W3MoSe5Te3 (space group P3m1) by DFT (LDA) => volume per atom 21.3 Å³ per atom
PtPdTe2S2 (space group Pm) by r2SCAN+D3(BJ) => shortest center-to-vertex distance in the S coordination polyhedron 2.429 Å, longest S bond length in the first coordination shell 2.600 Å
tetragonal CoNiSi2 (space group No. 123) by DFT-PBE (remark: without LO-TO splitting) => maximum zone-center phonon frequency (no LO-TO splitting) 372 cm-1
monoclinic GeSiN2O (space group No. 9) by DFT-PBE => length of lattice vector a 9.211 Å, lattice constant b 5.689 Å, lattice constant c 5.030 Å, ρ 3.647 g/cm³, average nearest-neighbor distance 1.707 Å, β (conventional cell) 90.71 deg
rhombohedral LaYAl2O6 (space group No. 155) by AM05 => calculated E_g (direct) 4.555 eV
α-AuO2F6, uniaxially strained by -3% along [100] by r2SCAN+D3(BJ) => volume per atom 12.4 Å³ per atom [lab value: unstrained AuO2F6 (P-1): volume 13.06 Å³/atom (diffraction)]
cubic IrSi (space group No. 216), under 12 GPa pressure by DFT-PBE => calculated energy band gap 0.00 eV
In2GaAlSe6 (space group Cm) by DFT (r2SCAN) => calculated energy band gap 1.04 eV
trigonal ZnGe2SnO5 (space group No. 156) by rVV10 => bulk modulus K 51 GPa
rhombohedral In2Al3P2As3 (space group No. 160), under biaxial strain of -1.5% in the (11-20) plane, other dimensions fixed by RPBE => direction-averaged hole mass m_h (harmonic mean) 0.240 m_e, total energy per atom referenced to zero strain 5.405 meV per atom, average in-plane stress (tensile positive) -2.363 GPa
HfSnO4 (space group P2/c), -1.2% biaxial strain in the (010) plane by HSE06@PBE => calculated E_g (direct) 4.975 eV
NaMgHBr2 (space group Pmmm) by GW (G₀W₀@PBE) => calculated E_g (direct) 5.998 eV
wurtzite AlSb (space group No. 186) by DFT-PBE => softest optical mode frequency at q = 0 (negative if unstable) 47.34 cm-1
orthorhombic Ba2CaZr3O9 (space group No. 65) by DFT-PBEsol => calculated energy band gap 3.19 eV
tetragonal Fe9PtNi2 (space group No. 123), under 5 GPa pressure by DFT-PBEsol => volume per atom 11.2 Å³ per atom
CrTaN2 (space group R-3m) by DFT (r2SCAN) => net magnetic moment μ 0.50 Bohr magnetons per atom
tetragonal BaSr2Nb3O9 (space group No. 123), -2.25% biaxial strain parallel to (001) by PET-MAD-S 1.6 (machine-learned potential) => volume per atom 12.9 Å³ per atom
tetragonal NbAg (space group No. 123), -1.5% biaxial strain parallel to (001) by DFT-PBEsol => length of lattice vector a 2.701 Å, lattice constant c 4.543 Å, ρ 10.06 g/cm³, average nearest-neighbor distance 2.701 Å, shortest center-to-vertex distance in the Ag coordination polyhedron 2.701 Å, longest Ag bond length in the first coordination shell 2.968 Å
hexagonal MoReSe4 (space group No. 187) by DFT-PBE => near-Fermi-level density of states (DOS, window half-width ≈ 0.2 eV) 0.560 states/eV per atom, spin polarization P close to the Fermi level 5.62 %, largest atomic spin magnetic moment 0.159 μ_B
Pd4GeSi (space group P-6m2) by DFT-PBEsol (remark: doubtful: it includes the strain energy of another functional's geometry) => enthalpy of formation -0.50 eV per atom
Bi3Te2Se (space group P3m1) by r2SCAN+D4 => calculated energy band gap 0.29 eV
HgHfNSb (space group P3m1) by PBEsol+SOC => average electron speed at the Fermi level 2.221 10⁵ m/s
rhombohedral Zn2HfGeO6 (space group No. 146) by WC => volume per atom 10.6 Å³ per atom
tetragonal Sn2CGe (space group No. 115) by DFT-PBE (remark: without LO-TO splitting) => maximum zone-center phonon frequency (no LO-TO splitting) 450 cm-1